First-principles data

[PET-OMat-S (machine-learned potential)] TiNbAgAl5 (P4/mmm): formation energy = -0.22 eV/atom
[PBEsol] orthorhombic SnRb₂As₂ (No. 72): volume per atom = 35.8 Å^3/atom; vs experiment: volume 36.15 Å³/atom (diffraction)
[r2SCAN] monoclinic YSbO₄ (No. 14): formation energy = -2.58 eV/atom
[WC] NaBa2O6I (Fm-3m): theoretical energy band gap = 2.72 eV
[r2SCAN+D3(BJ)] orthorhombic SbO₂At (No. 63), (001)-plane biaxial strain: +2%: volume per atom = 20.8 Å^3/atom
[HSE06] D022 TaPt3 (I4/mmm), on the lattice of VPt3 (remark: without LO-TO splitting): highest-frequency Γ mode without LO–TO splitting = 190 cm-1
[WC] monoclinic lutetium niobate (LuNbO₄) (No. 13): theoretical smallest direct gap = 3.507 eV
[PET-OMat-S (machine-learned potential)] tetragonal GaIr₂Ti (No. 123): formation energy = -0.69 eV/atom